formula  space group  system  functional  theoretical band-gap energy [eV]  measured
Nb3WC4  Fmm2  -  HSE12  0.00  -
WTaAs3  C2/m  (100) surface, 5.5 Å film  HSE06  0.00  -
La2Co2O5  C2/c  -  HISS  3.14  -
B1 scandium monoarsenide(001) surface  -  8.1 Å film  r2SCAN+SOC  0.00  bulk ScAs (Fm-3m): band gap = 0 eV (metallic, no gap)
W7Mo5(100) surface  C2/m  13.3 Å film  HSE12s  0.00  -
BaIrO2  Cmcm  -  r2SCAN  0.00  -
palladium phosphide sulfide(001) surface  P2_13  14.5 Å film  LDA  0.00  bulk PdPS (Pbcn): band gap = 1.4 eV (single crystal, 300 to 450 K, thermal gap, twice the activation energy, resistivity vs temperature)
Ge2Bi2Se5(010) surface  Cm  11.5 Å film  HSEsol  1.38  -